| Crystal | Space group | Case | Theory | Remark | Highest zone-center phonon frequency [cm-1] | lab value |
|---|---|---|---|---|---|---|
| Lu2YAlO6 | R-3 | - | PBEsol | without LO-TO splitting | 652 | - |
| InGa5Se5S | Cm | - | HSE06+D3(BJ) | without LO-TO splitting | 341 | - |
| GaLiMoOs | F4̄3m | - | r2SCAN | without LO-TO splitting | 443 | - |
| Ag₂AuIn | I4/mmm | - | PBEsol | without LO-TO splitting | 151 | - |
| Mg₃O₈Sn₂Zn | P3̄m1 | - | rigid-ion Morse (force field) | without LO-TO splitting | 805 | - |
| AgIn₃Sb₂Te₂ | P4̄m2 | under biaxial strain of +1% in the (001) plane | PET-OMAD-S+D3(BJ) (machine-learned potential) | without LO-TO splitting | 184 | - |
| CsMgSbBr6 | P312 | at 3 GPa | PET-OMat-S (machine-learned potential) | without LO-TO splitting | 263 | - |
| BaCu₂Ni | R3̄m | - | PBEsol | without LO-TO splitting | 245 | - |
| MnP-type WP | Pnma | +4.5% biaxial strain in the (001) plane | PET-OMAD-S (machine-learned potential) | without LO-TO splitting | 413 | - |
| IrMnNiTa | Pmmm | - | PBEsol | without LO-TO splitting | 256 | - |
| MgPdZn | Amm2 | - | PET-MAD-S 1.6 (machine-learned potential) | without LO-TO splitting | 307 | - |
| L21 Au₂HfIn | - | - | AM05 | without LO-TO splitting | 130 | - |
| Cl₅ORb₂W | I4mm | under uniaxial strain of +0.75% in the [001] direction | r2SCAN | without LO-TO splitting | 969 | - |
| HfRu₂Si₂ | I4/mmm | - | HSE06 | without LO-TO splitting | 522 | - |
| GeTe | P3m1 | - | optB86b-vdW | without LO-TO splitting | 194 | GeTe (rhombohedral ferroelectric, R3m): highest zone-centre phonon = 127 cm⁻¹ (Raman scattering) |
| Hg₃Se₄Zn | Amm2 | - | PBEsol | without LO-TO splitting | 189 | - |